{"formula": "GaBP2", "sg": "Pmc21", "xc": "PBEsol", "formation energy [eV/atom]": -0.3}
{"formula": "orthorhombic NiGe", "xc": "PBE", "remark": "doubtful: it includes the strain energy of another functional's geometry", "formation energy [eV/atom]": -0.3}
{"formula": "CdGeP2 chalcopyrite", "xc": "vdW-DF-cx", "formation energy [eV/atom]": -0.1, "measured": "formation enthalpy -97.2 kJ/mol"}
{"formula": "PbSnSe2Te", "sg": "R3m", "case": "sheet, 1 layer", "xc": "rVV10", "formation energy [eV/atom]": -0.2}
{"formula": "orthorhombic PtSi", "xc": "rev-vdW-DF2", "remark": "doubtful: it includes the strain energy of another functional's geometry", "formation energy [eV/atom]": -0.6, "measured": "formation enthalpy -120 kJ/mol (298.15 K)"}
{"formula": "Ta2NbC3", "sg": "P-62m", "xc": "PET-OMat-S (machine-learned potential)", "formation energy [eV/atom]": -0.2}
{"formula": "TaNbC", "sg": "P3m1", "xc": "PBE", "remark": "doubtful: it includes the strain energy of another functional's geometry", "formation energy [eV/atom]": -0.6}
{"formula": "AlGaO3", "sg": "R-3", "xc": "LDA", "formation energy [eV/atom]": -2.9}
{"formula": "SiGe2N4", "sg": "Imma", "xc": "RPBE", "remark": "doubtful: it includes the strain energy of another functional's geometry", "formation energy [eV/atom]": 0.0}
{"formula": "BaSrZrTiO6", "sg": "F-43m", "xc": "PBE", "remark": "doubtful: it includes the strain energy of another functional's geometry", "formation energy [eV/atom]": -3.3}
{"formula": "SnPb3Ge4Si4", "sg": "P1", "xc": "vdW-DF-C09", "formation energy [eV/atom]": 0.2}
{"formula": "VNbO4", "sg": "Imm2", "xc": "vdW-DF-cx", "remark": "doubtful: it includes the strain energy of another functional's geometry", "formation energy [eV/atom]": -2.5}